Computed values

Within r²SCAN, K2ZnTe2 [Ibam] is found to have a depth of the self-trapped hole's level of 0.63 eV and a hole self-trapping energy of 0.081 eV. BYNO (Ba2YNbO6) [Fm-3m] was studied in HSE06 with spin-orbit coupling where it matters, over all directions, where its mean electron effective mass equals 0.77 electron masses. Within r²SCAN, a C interstitial in Sr4Pd5Zn3 [P-6m2] (remark: with one Pd atom pushed out of its site) is found to have a volume that one added C atom takes up of -2.1 Å³. monoclinic Ba2BiTaO6 was studied in r²SCAN, where its volume equals 16 Å³ per atom. MnGa7(BF4)8 [P1] was studied in r²SCAN, where its shear modulus equals 6 GPa and its Young's modulus equals 14 GPa. Within r2SCAN+rVV10, In2BiSe(103) surface [I41/amd] is found to have a surface energy of 0.5 J/m². Within r²SCAN, the (11-2) surface of Co2P [P-6] is found to have a surface energy of 1.7 J/m². Within HSE, chalcopyrite InGaP2 [I-42d] is found to have a calculated band gap of 2.0 eV. Experimentally, Ga0.5In0.5P (alloy, F-43m) has a band gap of 1.9 eV (298 K, direct, disordered, lattice-matched to GaAs, spectroscopic ellipsometry). Within r²SCAN, the (411) surface of Sc12Co6In [Im-3] is found to have a work function of 3.2 eV. Within r2SCAN+rVV10, LiBa3Sn3 [C2/m] is found to have a shear modulus of 18 GPa and a Young's modulus of 46 GPa. Within r2SCAN+rVV10, the (302) surface of CaLu2O4 [Pnma] is found to have a surface energy of 1.5 J/m². Ti2Pt [I4/mmm] was studied in r²SCAN, where its net magnetic moment equals 0.0 μB per atom. Within the study of a defect (r2SCAN, against HSE06's band edges), Ti substituting for P in beryllium diphosphide (BeP2) [C2/c] is found to have a defect's formation energy in mid-gap, under the growth that favours it of 4.19 eV. Within HSE, Ag8Ta3Nb4SbO24 [I4/mmm] is found to have a volume of 12 Å³ per atom. Within HSE06+D3, CdZn3S4 [I-42m] is found to have a calculated band gap of 3.0 eV. When Cd0.25Zn0.75S (alloy, P63mc) is measured, the band gap is 3.2 eV (film, optical absorption). Y3Bi8InTa4O28 [P2/m] was studied in r2SCANh, where its calculated band gap with spin-orbit coupling equals 2.92 eV, its density equals 8.49 g/cm³ and its energy above competing phases equals 62 meV/atom.